| Compound | Symmetry | Case | Theory | Remark | Result | expt. |
|---|---|---|---|---|---|---|
| 2H-InCuO$_2$ | P6$_3$/mmc | - | GW (G0W0 from PBE) | - | computed energy band gap 1.53 eV | - |
| Te-I | - | - | PBE+D3(BJ) | - | average volume per atom 31.9 Å³ per atom | volume = 34.00 Å³/atom (diffraction) |
| SnPbSbCl | Amm2 | - | GGA-PBEsol | - | electronic density of states near the Fermi level (within about 0.2 eV) 0.328 states/eV per atom; mean magnitude of the group velocity on the Fermi surface 7.044 10⁵ m/s | - |
| Sr2FeSn2O7 | P-421m | - | PBE+U | - | average volume per atom 17.6 Å³ per atom | - |
| Ag$_3$FBr$_2$ | P$\bar{3}$m1 | - | GGA-PBE | - | B$_0$ 45 GPa | - |
| In$_2$B$_2$N$_3$P | Pmm2 | keeping the Ga$_2$B$_2$N$_3$P lattice | rSCAN | - | electronic density of states near the Fermi level (within about 0.2 eV) 0.226 states/eV per atom | - |
| BiSbSe3 | R3m | - | PET-OMAD-S+D3(BJ) (machine-learned potential) | - | formation enthalpy -0.32 eV/atom | - |
| alpha-quartz SiO2 | P3221 | - | GGA-PBEsol | - | B$_0$ 39 GPa | bulk modulus = 36 GPa (quartz, 298 K) |
| BaSr2Pb3O9 | P-3m1 | - | GGA-PBE | doubtful | electronic density of states near the Fermi level (within about 0.4 eV) 0.116 states/eV per atom | - |
| Ta2Nb4C3 | C2/m | C2/m order with 50% unlike pairs | GGA-PBEsol | - | computed energy band gap 0.00 eV | - |
| half-Heusler IrMnSb | F-43m | +1.2% uniaxial strain along [001] | TPSS | - | electronic density of states near the Fermi level (within about 0.2 eV) 0.493 states/eV per atom; mean magnitude of the group velocity on the Fermi surface 4.212 10⁵ m/s; spin polarization P close to the Fermi level 44.07 %; largest atomic spin magnetic moment 3.274 μ_B | - |
| Ga$_3$InN$_4$ | Pm | - | SCAN | - | average volume per atom 12.4 Å³ per atom | - |